DFT results

## Pd$_3$NaSi$_2$ (Imm2), neutral silicon vacancy (V$_{\mathrm{Si}}$) (site 2 of 2), cell size N$_{atoms}$ = 36
DFT (PBEsol) results
D(E) averaged from about 0.4 eV below to about 0.4 eV above E$_F$: 0.291 states/eV per atom

## Cs2MgSnS4 (I-42m)
PBE0-1/3 results
volume: 30.1 Å3/atom

## Ta4NbIr5 (P4/mmm), Sc substituting for Ta (site 2 of 2), 1 in 16
r2SCAN+SOC results
remark: doubtful: it includes the strain energy of another functional's geometry
energy of substitution: -0.12 eV

## Al$_3$Au$_7$ (P6$_3$mc), neutral gold vacancy (V$_{\mathrm{Au}}$) (7-fold site), 40-atom supercell, Al-rich conditions
HSE06 hybrid DFT results
remark: doubtful: it includes the strain energy of another functional's geometry
formation energy: 0.46 eV

## Al$_5$AuIrLa (Imm2), neutral gold vacancy (V$_{\mathrm{Au}}$), 32-atom supercell, referenced to the pure elements
PET-OMAD-S (machine-learned potential) results
formation energy: 1.91 eV

## ZrNbRuC (P-6m2), (11-20) surface, 7.8 Å film
DFT (PBEsol) results
D(E) averaged from about 0.2 eV below to about 0.2 eV above E$_F$: 0.587 states/eV per atom

## ZnCr$_4$V$_5$ (P4/mmm)
r2SCAN+rVV10 results
volume: 12.4 Å3/atom

## C14 Laves phase Cd$_2$Ca
DFT (PBEsol) results
volume: 24.1 Å3/atom

## kesterite Cu2ZnGeS4 (I-4), Si substituting for Ge, 1 in 4
LC-ωPBE results
calculated largest E$_g$ near the Fermi energy: 7.003 eV
calculated E$_{gap}$ (HOMO-LUMO): 7.003 eV
measured: undoped Cu2ZnGeS4 (I-4): band gap = 2.07 eV (300 K, optical transmission)

## Sn$_2$Pd$_2$Y (P4/nmm)
r2SCAN meta-GGA results
volume: 21.6 Å3/atom

## FeSi (Pm-3m)
PBEsol+DMFT results
long-time d-shell moment in the paramagnet (maximum over sites): 0.116 Bohr magnetons
highest instantaneous on-site magnetic moment of the d electrons: 1.553 Bohr magnetons

## ScCuIn (P-62m), (10-10) surface, 12.7 Å film
HSE06 hybrid DFT results
E$_{vac}$ − E$_F$: 3.76 eV

## CuRbH$_2$ (Fd$\bar{3}$m)
DFT-LDA results
isotropic aggregate V$_S$: 2.534 km/s
θ$_D$ from the mean sound velocity: 351.8 K

## Ga$_4$Se$_3$STe$_2$ (Cm)
r2SCAN meta-GGA results
volumetric mass density: 4.712 g/cm^3
average nearest-neighbour interatomic distance: 2.414 Å
a-axis lattice constant: 12.75 Å
b: 7.282 Å
lattice constant c: 7.292 Å
conventional unit-cell parameter β: 123.3 deg

## Sr$_3$As$_2$ (0 1 0) surface (Immm), film 6.0 angstroms in thickness
HSE06 hybrid DFT results
electron affinity: 2.29 eV

## Pd$_6$Y$_2$B (Fm$\bar{3}$m), zinc replacing palladium (Zn$_{\mathrm{Pd}}$), substituted fraction x = 1/24
r2SCAN+rVV10 results
remark: doubtful: it includes the strain energy of another functional's geometry
energy of substitution: 1.37 eV

## hexagonal CrSi$_2$, palladium replacing silicon (Pd$_{\mathrm{Si}}$), substituted fraction x = 1/18
MS-PBEl results
remark: doubtful: it includes the strain energy of another functional's geometry
energy of substitution: 1.26 eV

## LiAlO2 (I41/amd), Zn substituting for Al, 1 in 10
r2SCAN meta-GGA results
calculated largest E$_g$ near the Fermi energy: 6.410 eV
calculated E$_{gap}$ (HOMO-LUMO): 0.230 eV

## Al$_4$GaInSb$_6$ (P1), neutral aluminum vacancy (V$_{\mathrm{Al}}$) (site 4 of 4), 24-atom supercell, referenced to the pure elements
HSE06 hybrid DFT results
remark: doubtful: it includes the strain energy of another functional's geometry
formation energy: 3.24 eV

## PdNiSn4 (P21/c), (010) surface, 13.9 Å film
r2SCAN meta-GGA results
average nearest-neighbour interatomic distance: 2.571 Å
slab thickness between the outermost nuclei: 12.60 Å
separation of the closest pair of atoms: 2.471 Å

## Al$_8$PAs$_5$Sb$_2$ (Pm), neutral antimony vacancy (V$_{\mathrm{Sb}}$) (site 2 of 2), cell size N$_{atoms}$ = 64
optB88-vdW results
total spin moment m$_s$ of the cell: 1 Bohr magnetons
maximum local spin moment: 0.113 Bohr magnetons

## FeSc$_4$Te (0 0 1) surface (C2/c), film 10.1 angstroms in thickness
r2SCAN meta-GGA results
D(E) averaged from about 0.2 eV below to about 0.2 eV above E$_F$: 0.929 states/eV per atom

## CdZr (1 0 1) surface (P4/nmm), film 8.7 angstroms in thickness
DFT (PBEsol) results
E$_{vac}$ − E$_F$: 3.77 eV

## Ga$_3$InSe$_4$ (P2/m), two-dimensional structure, 1-layer
PBEsol+D3(BJ) results
calculated minimum direct band gap: 1.930 eV

## In$_2$BaTe$_4$ (1 0 1) surface (P4/nbm), film 10.9 angstroms in thickness
DFT (PBEsol) results
electron affinity: 4.23 eV

## In$_4$CuMg (I4/mcm), lithium replacing magnesium (Li$_{\mathrm{Mg}}$), substituted fraction x = 1/4
TM results
remark: doubtful: it includes the strain energy of another functional's geometry
energy of substitution: -0.45 eV

## Ga$_2$In$_2$S$_3$Se, two-dimensional structure
DFT-LDA results
remark: doubtful
hole effective mass m$_h$* harmonically averaged over directions: 3.082 m0

## layered perovskite Sr2RuO4 (I4/mmm), Ca substituting for Ru, 1 in 5
r2SCAN meta-GGA results
a-axis lattice constant: 3.908 Å
lattice constant c: 12.85 Å
average distance from the dopant site to its 6 nearest neighbors: 2.174 Å
volume change per atom: 3.403 %

## SnFe$_2$U$_2$ (1 0 0) surface (P4/mbm), film 7.2 angstroms in thickness
SOGGA results
remark: doubtful: it includes the strain energy of another functional's geometry
specific surface energy: 2.08 J/m²

## Pd2Au2Ag3 (C2/m), (110) surface, 3.7 Å film
DFT-LDA results
remark: doubtful: it includes the strain energy of another functional's geometry
specific surface energy: 1.75 J/m²

## Ga$_4$Co$_3$Mn (P4/mmm)
r2SCAN meta-GGA results
remark: doubtful
D(E) averaged from about 0.4 eV below to about 0.4 eV above E$_F$: 0.424 states/eV per atom
spin polarization ratio near the Fermi energy: -7.06 %
maximum local spin moment: 3.262 Bohr magnetons

## Mo$_3$BaTe$_3$ (P6$_3$/m)
optB86b-vdW results
remark: doubtful: it includes the strain energy of another functional's geometry
E$_f$: -0.61 eV per atom